{"formula": "TiRuNi2Si8", "sg": "P2/m, monoclinic", "xc": "PET-OMat-S (machine-learned potential)", "mean atomic volume [Å3/atom]": 14.6}
{"formula": "Pb2AlTaO6", "sg": "P4/mmm, tetragonal", "xc": "DFT-PBEsol", "mh* (harmonic average over directions) [m_e]": 0.459, "GH [GPa]": 110.0, "Young's modulus (Voigt–Reuss–Hill average) [GPa]": 276.7, "elastic modulus C11 [GPa]": 362.6, "elastic modulus C12 [GPa]": 111.5}
{"formula": "cubic perovskite lead metastannate", "xc": "DFT-PBE", "remark": "without LO-TO splitting", "highest phonon wavenumber at q = 0 (without LO–TO splitting) [cm-1]": 628}
{"formula": "ordered Mg0.5Zn0.5O", "sg": "Pm, monoclinic", "xc": "PBE+D3(BJ)", "calculated minimum direct energy gap [eV]": 1.886, "expt.": "Mg0.5Zn0.5O (alloy, P63mc): band gap = 4.5 eV (film)"}
{"formula": "ReAg", "sg": "Pm-3m", "xc": "RPBE", "mean atomic volume [Å3/atom]": 16.1}
{"formula": "Zr4PtZn", "sg": "C2/m", "case": "+2% uniaxial strain along [100]", "xc": "DFT-PBEsol", "longest Zr bond length in the first coordination shell [Å]": 3.801, "average strain perpendicular to the loading direction [%]": -0.756}
{"formula": "Os4Li3Si3", "sg": "C2/m, monoclinic", "xc": "PET-MAD-S 1.6 (machine-learned potential)", "GH [GPa]": 84.54, "Young's modulus (Voigt–Reuss–Hill average) [GPa]": 217.6, "νH": 0.287, "polycrystalline longitudinal sound velocity [km/s]": 4.887, "aggregate shear-wave velocity VS [km/s]": 2.671, "Debye temperature (elastic) [K]": 385.9}
{"formula": "SrMnBi2", "sg": "I-4m2, tetragonal", "case": "+1.5% uniaxial strain along [110]", "xc": "B3LYP", "highest spin moment of any atom [Bohr magnetons]": 4.154, "expt.": "unstrained SrMnBi2 (I4/mmm): ordered moment = 3.75 μB (single crystal, for Mn, 10 K, single-crystal neutron diffraction)"}
{"formula": "Cu3CdGe4O8", "sg": "Pm, monoclinic", "xc": "r²SCAN+rVV10", "remark": "doubtful: it includes the strain energy of another functional's geometry", "formation energy per atom [eV/atom]": -0.83}
{"formula": "ramsdellite manganese dioxide", "sg": "Pnma, orthorhombic", "xc": "DFT-r2SCAN", "net magnetization [Bohr magnetons per atom]": 0.00}
{"formula": "ordered InSe0.75S0.25", "sg": "R3m, rhombohedral", "case": "at 2 GPa", "xc": "DFT-HSE06", "calculated minimum direct energy gap [eV]": 0.879}
{"formula": "Si7C3", "sg": "R3m, rhombohedral", "xc": "PET-OMAD-S (machine-learned potential)", "formation energy per atom [eV/atom]": 0.17}